DFT results

r²SCAN predicts that BaSrCa2O2S2 [P3m1] has a theoretical bandgap of 3.68 eV. PBEsol+DMFT gives Lu2MnCo2 [Immm] a theoretical bandgap of 0.00 eV. r²SCAN predicts that Cd3HgS2Se2 [P3m1] has a theoretical bandgap of 0.50 eV. OFR2 gives NbSe2 [P4_2/mnm] (at 2.5 GPa) a theoretical bandgap of 0.00 eV. In the lab, NbSe2 (P63/mmc) at ambient pressure shows a band gap of 0 eV (a metal, no gap).